crystal, symmetry, system, functional, remark, result, measured
TlKI2, R-3m, "(11-20) facet, 7.4-Å-thick slab", HSEsol, -, electron affinity 2.35 eV, -
ordered In0.5Al0.5As0.25Sb0.75, P3m1, -, DFT-PBEsol, -, bulk modulus 51 GPa, -
In3PdCa3Ge2, P31m, "As-on-Ge substitution (As_Ge), 1/6 substitution", r2SCAN+SOC, "doubtful: the k-mesh, or the interpolation on it, may be too coarse", density of states within about 0.4 eV of the Fermi level 0.255 states/eV per atom, -
Au3Mg4As, R-3m, "Ag-on-Au substitution (Ag_Au) (14-fold site), 1/12 substitution", DFT-r2SCAN, -, density of states within about 0.4 eV of the Fermi level 0.260 states/eV per atom, -
SrSc4Ni5, P4/mmm, "(110) surface, 6.8 Å film", HSE12, doubtful: it includes the strain energy of another functional's geometry, surface energy 1.11 J/m2, -
Au3HgPt4Zr, Fmm2, -, MACE-MPA-0 (machine-learned potential), -, formation energy -0.27 eV/atom, -
Al2MgBa2As4, C2/m, "neutral missing Al atom (v_Al), 36-atom supercell, referenced to the pure elements", r2SCAN+D3(BJ)-ATM, -, formation energy 2.30 eV, -
PtLa, -, "(110)-oriented film, about 13 Å thick, with scandium in place of the outermost lanthanum", PBEsol+SOC, -, density of states within about 0.2 eV of the Fermi level 0.568 states/eV per atom, -
GaFeMnMo, F-43m, -, DFT-PBEsol, -, lattice constant a 5.792 Å; density 9.448 g/cm³; mean distance to the nearest neighbour 2.508 Å; shortest distance between two atoms 2.508 Å, -
PbCaLi2Cl6, R3, "neutral Pb-on-Li antisite defect (Pb_Li) (site 2 of 2), 30-atom supercell", DFT-PBEsol, -, net spin moment of the cell 1 μB; largest spin moment on one atom 0.239 μB, -
In4IrLa, Pmma, "neutral missing La atom (v_La), 24-atom supercell, referenced to the pure elements", TM, doubtful: it includes the strain energy of another functional's geometry, formation energy 3.31 eV, -
B19 PtTi, -, -, EAM (force field), -, volume 16.2 Å³/atom, PtTi (Pm-3m): volume 16.26 Å³/atom (diffraction)
InZr3, P63/mmc, "neutral Zr-on-In antisite defect (Zr_In) (site 1 of 2), 32-atom cell, Zr-rich growth conditions", DFT-r2SCAN, -, formation energy 0.43 eV, -
germanium(II) iodide, P63mc, -, DFT-HSE06, -, computed smallest direct gap 2.619 eV; hole mass (harmonic mean over directions) 1.306 m_e, GeI2 (P-3m1): band gap 2.59 eV (optical measurement)
Bi2MgSr2, Cmc21, -, DFT-HSE06, -, computed band gap 0.99 eV, -
BaTiO3, C2/c, "(001) surface, 11.9 Å film", DFT (LDA), doubtful: it includes the strain energy of another functional's geometry, surface energy 0.79 J/m2, -